DFT results

compound  space group  method  remark  energy of formation [eV per atom]  observed
Y₃Ag₂Si₄  C2/m  DFT (LDA)  doubtful: it includes the strain energy of another functional's geometry  -0.67  -
Y₂Ir₆AlB₃  P6̄m2  DFT-PBEsol  -  -0.66  -
Zr₇TaC₄N₄  Pm  hybrid DFT (HSE06)  -  -1.26  -
ZrTi₃Pt₄Pd₈  I4/mmm  r2SCAN+SOC  -  -0.80  -
Ge2Te3  P-31m  hybrid DFT (HSE06)  doubtful: it includes the strain energy of another functional's geometry  -0.03  -
CuVO₃  Im3̄  mBEEF  doubtful: it includes the strain energy of another functional's geometry  -1.80  -
Ti₂Nb₂CN₃  C2/m  hybrid DFT (HSE06)  doubtful: it includes the strain energy of another functional's geometry  -1.32  -
Ba₂SrAl₂SnO₉  P3̄m1  LAK  doubtful: it includes the strain energy of another functional's geometry  -2.69  -
Ba₄AgAuO₆  Cmcm  vdW-DF-cx  doubtful: it includes the strain energy of another functional's geometry  -2.17  -
Sr₅N₂S₂  C2/m  hybrid DFT (HSE06)  -  -1.24  -
Cd₂SSe  Pmmn  rMS-RPBEl  doubtful: it includes the strain energy of another functional's geometry  -0.40  -
PdCu₃Ag₅  Imm2  N12  -  0.02  -
HfRu2Ge  Fm-3m  r2SCAN+SOC  doubtful: it includes the strain energy of another functional's geometry  -0.70  -
Sr₄Ag  Fdd2  hybrid DFT (HSE06)  doubtful: it includes the strain energy of another functional's geometry  -0.05  -
SrMgAuAg  R3m  DFT (r2SCAN)  -  -0.49  -
Sr₂SnS₃  C2/c  DFT (r2SCAN)  -  -1.79  -
CaLaS₂  P4/mmm  SCAN+rVV10  doubtful: it includes the strain energy of another functional's geometry  -2.45  -
NbMoAs₂  Pc  DFT-PBEsol  -  -0.50  -
orthorhombic TlO₄Cl  -  r2SCAN+rVV10  -  -0.38  formation enthalpy = -138 kJ/mol (orthorhombic, 298 K)
HfSnO₄  P2/c  SevenNet-0 (machine-learned potential)  -  -2.62  -
Ir₂Co₃  I4/mmm  hybrid DFT (HSE06)  doubtful: it includes the strain energy of another functional's geometry  -0.05  -
L12 TiIr3  Pm-3m  DFT (LDA)  doubtful: it includes the strain energy of another functional's geometry  -0.74  -
Nb₄Co₃PtGe₄  Pm  DFT-PBEsol  -  -0.56  -
trimagnesium dibismuthide (Mg₃Bi₂)  R3̄c  DFT (r2SCAN)  -  -0.28  Mg3Bi2 (P-3m1): formation enthalpy = -150 kJ/mol, or -0.32 eV/atom (298 K, thermochemical tables)
Mg₅Pb₃S₄Se₂Te₂  I4mm  PET-OMat-S (machine-learned potential)  -  -0.79  -
cristobalite-type germanium oxide  P4₁2₁2  DFT-PBEsol  -  -1.65  GeO2 (phase not stated): formation enthalpy = -580 kJ/mol (298 K)
LaMn₃Ge₂  P6₃/mmc  DFT (r2SCAN)  doubtful  -0.41  -
AlIn₃Cu₂  Fmm2  r2SCAN+D3(BJ)  doubtful: it includes the strain energy of another functional's geometry  0.00  -
Na₃Sr₂CaSb₂Bi  Amm2  hybrid DFT (HSE06)  doubtful: it includes the strain energy of another functional's geometry  -0.89  -
PtPdV₆Si₂Ge₂  Pm  hybrid DFT (HSE06)  doubtful: it includes the strain energy of another functional's geometry  -0.46  -
Y₂Co₃Rh  R3̄m  SOGGA11  not the ground state; doubtful  -0.37  -
KNaCu₂Te₂  P3̄m1  r2SCAN+SOC  doubtful: it includes the strain energy of another functional's geometry  -0.65  -